Computed values

[an estimate of Ce³⁺'s light (r2SCAN+U ΔSCF and a learned potential's force constants)] Sr2LaAlO5 in Ima2, site: Sr2: estimated ΔE_Stokes(Ce³⁺) = 0.44 eV, est. emission FWHM per band (Ce³⁺ doublet, 300 K) = 271 meV
[an estimate of Ce³⁺'s light (PBEsol ΔSCF and a learned potential's force constants)] LiBaAl3N4 in #88: estimated ΔE_Stokes(Ce³⁺) = 0.10 eV, est. emission FWHM per band (Ce³⁺ doublet, 300 K) = 137 meV